Simulation summary

According to hybrid DFT (HSE06), ZrNCl (R-3m) has a theoretical band-gap energy of 2.7 eV. Experiment gives it a band gap of 3.0 eV.